As measured, undoped SnB2O3F2 (P31m) has a band gap of 5.1 eV (powder, UV-vis reflectance). When a Ge-on-Sn substitution in trigonal SnB2O3F2 (space group P31m) (1-in-8 replacement) is calculated with HLE17, the theoretical largest energy gap near the Fermi level is 5.646 eV and the theoretical energy separation between the highest filled and lowest empty states is 5.646 eV.

When a neutral F-site vacancy in trigonal Na2SnF6 (sodium hexafluorostannate) (space group P-31m) (supercell of 27 atoms) is calculated with r²SCAN+D3(BJ), the net spin magnetization integrated over the cell is 1 μ_B and the maximum site-projected spin moment is 0.151 μ_B.

When Pt2InGa3 (space group Pn-3m) is calculated with PBEsol, the volume per atom is 18.5 Å^3/atom.

When a neutral O interstitial in MgVGaO4 (space group Imma) (28-atom cell) is calculated with PBEsol, the density of states within about 0.4 eV of the Fermi energy is 0.253 states/eV per atom, the spin polarization near EF is 76.33 %, the net spin magnetization integrated over the cell is 3.999 μ_B and the maximum site-projected spin moment is 1.464 μ_B.